Q: What does DFT (PBEsol) give for Ni5IrGe3 (Amm2)?
A: The near-Fermi-level density of states (DOS, window half-width ≈ 0.2 eV) is 0.395 states/eV per atom.

Q: What does HSE06+D3(BJ) give for P (R-3m) (initial space group R-3m)?
A: The near-Fermi-level density of states (DOS, window half-width ≈ 0.2 eV) is 0.095 states/eV per atom.

Q: What does LDA (VWN) give for NbGeAs (P4/nmm)?
A: The near-Fermi-level density of states (DOS, window half-width ≈ 0.2 eV) is 0.328 states/eV per atom.

Q: What does DFT (PBEsol) give for Zr3NO (R-3)?
A: The near-Fermi-level density of states (DOS, window half-width ≈ 0.2 eV) is 0.492 states/eV per atom.

Task: estimate the DFT-LDA result for FeCo2Sn (P4/mmm) ((001) biaxial strain, ε = -1.6%).
Answer: near-Fermi-level density of states (DOS, window half-width ≈ 0.2 eV) 1.087 states/eV per atom, average electron speed at the Fermi level 2.155 10⁵ m/s, near-E_F spin polarization -64.05 % and largest on-site spin moment 2.752 μB

Q: What does r2SCAN meta-GGA give for Hf3ScAs2 (P-4m2)?
A: The near-Fermi-level density of states (DOS, window half-width ≈ 0.2 eV) is 0.685 states/eV per atom.

Task: estimate the DFT (PBEsol) result for VPd2Ge (I4/mmm) (remark: not the ground state).
Answer: near-Fermi-level density of states (DOS, window half-width ≈ 0.2 eV) 0.790 states/eV per atom, average electron speed at the Fermi level 2.545 10⁵ m/s, near-E_F spin polarization 52.40 % and largest on-site spin moment 1.164 μB

Task: estimate the r2SCAN meta-GGA result for CaInSn (P6_3/mmc) (external pressure of 1 GPa).
Answer: near-Fermi-level density of states (DOS, window half-width ≈ 0.2 eV) 0.309 states/eV per atom

Q: What does r2SCAN meta-GGA give for D019 MoCo3 (-3% [1-100] uniaxial strain, lateral dimensions fixed)?
A: The near-Fermi-level density of states (DOS, window half-width ≈ 0.2 eV) is 0.649 states/eV per atom, the near-E_F spin polarization is 18.67 % and the largest on-site spin moment is 0.725 μB.

Task: estimate the r2SCAN meta-GGA result for NiZnAs (F-43m).
Answer: near-Fermi-level density of states (DOS, window half-width ≈ 0.2 eV) 0.438 states/eV per atom, average electron speed at the Fermi level 6.709 10⁵ m/s, Hill shear modulus 29.83 GPa, polycrystalline Young's modulus (Hill) 82.38 GPa, C11 149.6 GPa and C12 97.98 GPa

Q: What does MVS give for Heusler Mn2VAl (Fm-3m) (remark: doubtful)?
A: The near-Fermi-level density of states (DOS, window half-width ≈ 0.2 eV) is 0.374 states/eV per atom, the average electron speed at the Fermi level is 4.309 10⁵ m/s, the near-E_F spin polarization is 41.85 % and the largest on-site spin moment is 2.955 μB.
As measured, it has an ordered moment of 1.5 μB (for Mn, give or take 0.3, by neutron diffraction).

Q: What does AM05 give for TiCuB (R3m)?
A: The near-Fermi-level density of states (DOS, window half-width ≈ 0.2 eV) is 0.552 states/eV per atom.

Task: estimate the r2SCAN meta-GGA result for Mn2IrN (P-6m2) (remark: doubtful: a missing or small moment may come from starting with too little spin, or none).
Answer: near-Fermi-level density of states (DOS, window half-width ≈ 0.2 eV) 1.014 states/eV per atom and average electron speed at the Fermi level 3.096 10⁵ m/s

Q: What does DFT (PBEsol) give for Y2Ga2Ge2N (I4/mmm) (external pressure of 2.5 GPa)?
A: The near-Fermi-level density of states (DOS, window half-width ≈ 0.2 eV) is 0.413 states/eV per atom.

Task: estimate the DFT (PBEsol) result for V2CrMn (Fm-3m).
Answer: near-Fermi-level density of states (DOS, window half-width ≈ 0.2 eV) 0.622 states/eV per atom, average electron speed at the Fermi level 4.551 10⁵ m/s, Hill shear modulus 106.0 GPa, polycrystalline Young's modulus (Hill) 278.9 GPa, C11 480.2 GPa and C12 138.6 GPa

Task: estimate the DFT (PBEsol) result for W2Co3Al (P4/mmm) (keeping the Ti2Co3Al lattice).
Answer: near-Fermi-level density of states (DOS, window half-width ≈ 0.2 eV) 1.207 states/eV per atom, near-E_F spin polarization -29.78 % and largest on-site spin moment 1.314 μB

Task: estimate the AM05 result for MgGa2Te4 (I422) (external pressure of 6 GPa).
Answer: near-Fermi-level density of states (DOS, window half-width ≈ 0.2 eV) 0.094 states/eV per atom

Task: estimate the SCAN result for K2BaPtO4 (I-4m2) (+2% biaxial strain in the (001) plane).
Answer: near-Fermi-level density of states (DOS, window half-width ≈ 0.2 eV) 1.418 states/eV per atom, strain energy 6.942 meV/atom and average of the two in-plane principal stresses (tension taken as positive) 3.323 GPa

Task: estimate the DFT-LDA result for Zr2MoGe2Si4 (C2) (external pressure of 6 GPa).
Answer: near-Fermi-level density of states (DOS, window half-width ≈ 0.2 eV) 0.256 states/eV per atom

Q: What does r2SCAN meta-GGA give for RuIrAg3Al5 (Cm) (keeping the RuIrCu3Al5 lattice)?
A: The near-Fermi-level density of states (DOS, window half-width ≈ 0.2 eV) is 0.271 states/eV per atom.

Q: What does MGGAC give for Cu2SnGeS6 (R3)?
A: The near-Fermi-level density of states (DOS, window half-width ≈ 0.2 eV) is 0.629 states/eV per atom.

Q: What does BEEF-vdW give for TiNi3Au2 (Cmmm) (on the lattice of TiPd3Au2)?
A: The near-Fermi-level density of states (DOS, window half-width ≈ 0.2 eV) is 0.621 states/eV per atom.

Task: estimate the HSE06 hybrid DFT result for FePdP (P4/nmm).
Answer: near-Fermi-level density of states (DOS, window half-width ≈ 0.2 eV) 0.368 states/eV per atom, near-E_F spin polarization 11.72 % and largest on-site spin moment 2.144 μB

Q: What does MN12-L give for Ga4SeTe5 (Imm2)?
A: The near-Fermi-level density of states (DOS, window half-width ≈ 0.2 eV) is 0.432 states/eV per atom.